Compound; Space group; Case; Functional; Remark; Result; lab value
MoS2; -; two-dimensional structure, parallel-stacked bilayer with S in the hollow position; rev-vdW-DF2; doubtful; ionization potential 5.6 eV; -
RuPtNi2Si2Ge2; P1; 2 + 2 superlattice; MACE-MPA-0 (machine-learned potential); -; formation energy -0.5 eV/atom; -
GaAs; -; -; PBE; -; "shear modulus (Hill average) 40.72 GPa; Young's modulus (Hill average) 99.91 GPa; elastic constant C11 99.49 GPa; elastic constant C12 41.70 GPa; elastic constant C44 51.24 GPa; Poisson's ratio (Hill average) 0.227"; shear modulus = 48.8 GPa (zincblende, isotropic polycrystal average), Young's modulus = 120 GPa (zincblende), C11 = 118.8 GPa (single crystal, 300 K), C12 = 53.2 GPa (zincblende, single crystal, pure), C44 = 60 GPa (zincblende, 298 K), Poisson's ratio = 0.24
ordered Na0.5Li0.5Ti2O3; P-3m1, trigonal; 1/1 SL; PBE; -; volume 10 Å³/atom; -
TaVNb2As2P2; Pmm2, orthorhombic; 1/1 SL; PBEsol; -; formation energy -0.8 eV/atom; -
LiSc; P4/mmm, tetragonal; 1/1 SL; LDA; -; volume 20 Å³/atom; -
AgNbO3; R-3c, rhombohedral; -; r²SCAN; -; "density 6.815 g/cm³; mean distance to the nearest neighbour 2.078 Å; lattice constant a 5.516 Å; lattice constant c 13.80 Å; mean distance from Nb to its 6 nearest neighbours 1.993 Å"; AgNbO3 (phase not stated): density = 6.8 g/cm³ (theoretical (X-ray) density)
ordered WGe0.25Si1.75; Imm2, orthorhombic; -; MS2; -; density of states within about 0.4 eV of the Fermi level 0.135 states/eV per atom; -
ordered MnCoSb0.5As0.5; P-4m2, tetragonal; 1/1 SL; optB86b-vdW; -; "density of states within about 0.4 eV of the Fermi level 0.591 states/eV per atom; spin polarisation near the Fermi level 81.45 %; largest spin moment on one atom 3.348 μB"; -
PtSe2; -; sheet, two layers, parallel, Se over a deeper Se; SevenNet-0+D3(BJ) (machine-learned potential); -; binding energy of the two layers 0.663 J/m²; -
ordered Ta0.5Nb0.5Re; C2/m, monoclinic; -; MACE-MPA-0 (machine-learned potential); -; formation energy -0.2 eV/atom; -
ordered CoPdSi1.5Ge0.5; Pm, monoclinic; -; MACE-MPA-0 (machine-learned potential); -; formation energy -0.4 eV/atom; -